Volume: calculated and measured

### (C8H14N2)Cl2 (P-1)
| source | value | notes |
|---|---|---|
| r2SCAN+rVV10 | 9.11 Å³/atom | calculated |
| measured | 9.51 Å³/atom | 100 K, diffraction |

### CdGeO3 (C2/c)
| source | value | notes |
|---|---|---|
| MACE-MPA-0 (machine-learned potential) | 13.65 Å³/atom | calculated |
| HSE06 | 13.19 Å³/atom | calculated |
| r²SCAN | 13.02 Å³/atom | calculated |
| PBEsol | 13.01 Å³/atom | calculated |
| PBE | 13.69 Å³/atom | calculated |
| r2SCAN+rVV10 | 12.85 Å³/atom | calculated |
| measured | 12.98 Å³/atom | diffraction |
| measured | 13.41 Å³/atom | diffraction |

### AlH2P3O10 (P21/c)
| source | value | notes |
|---|---|---|
| r²SCAN | 11.02 Å³/atom | calculated |
| measured | 11.01 Å³/atom | diffraction |

### YZn3 (Pnma)
| source | value | notes |
|---|---|---|
| r2SCAN+rVV10 | 17.78 Å³/atom | calculated |
| PET-OMAD-S (machine-learned potential) | 17.5 Å³/atom | calculated |
| PBEsol | 17.55 Å³/atom | calculated |
| r²SCAN | 18.03 Å³/atom | calculated |
| PBE | 18.51 Å³/atom | calculated |
| measured | 18.62 Å³/atom | diffraction |

### SrHgGeSe4 (Ama2)
| source | value | notes |
|---|---|---|
| r²SCAN | 28.54 Å³/atom | calculated |
| r2SCAN+rVV10 | 27.77 Å³/atom | calculated |
| PET-OMat-S (machine-learned potential) | 29.39 Å³/atom | calculated |
| PBEsol | 27.34 Å³/atom | calculated |
| PET-OMAD-S+D3(BJ) (machine-learned potential) | 25.76 Å³/atom | calculated |
| r2SCAN+D3(BJ) | 27.84 Å³/atom | calculated |
| measured | 27.61 Å³/atom | 293 K, diffraction |

### Zn2Mo3O8 (P63mc)
| source | value | notes |
|---|---|---|
| HSE06+D3 | 10.7 Å³/atom | calculated |
| PBE0 | 10.94 Å³/atom | calculated |
| HSE06 | 10.95 Å³/atom | calculated |
| PBEsol | 10.9 Å³/atom | calculated |
| revPBE | 11.54 Å³/atom | calculated |
| optB86b-vdW | 11.07 Å³/atom | calculated |
| PBE | 11.32 Å³/atom | calculated |
| LDA | 10.58 Å³/atom | calculated |
| measured | 11.00 Å³/atom | 18 K, diffraction |
| measured | 11.06 Å³/atom | 293 K, diffraction |

### kyawthuite (BiSbO4)
| source | value | notes |
|---|---|---|
| PBE | 13.86 Å³/atom | calculated |
| MACE-MPA-0 (machine-learned potential) | 13.98 Å³/atom | calculated |
| LDA | 12.62 Å³/atom | calculated |
| LAK | 13.6 Å³/atom | calculated |
| PBEsol | 13.06 Å³/atom | calculated |
| r²SCAN | 13.14 Å³/atom | calculated |
| MS2 | 13.1 Å³/atom | calculated |
| PBE0 | 13.22 Å³/atom | calculated |
| measured | 12.86 Å³/atom | 293 K, diffraction |

### C22H16N2 (P-1)
| source | value | notes |
|---|---|---|
| r2SCAN+rVV10 | 9.87 Å³/atom | calculated |
| measured | 10.49 Å³/atom | 173 K, diffraction |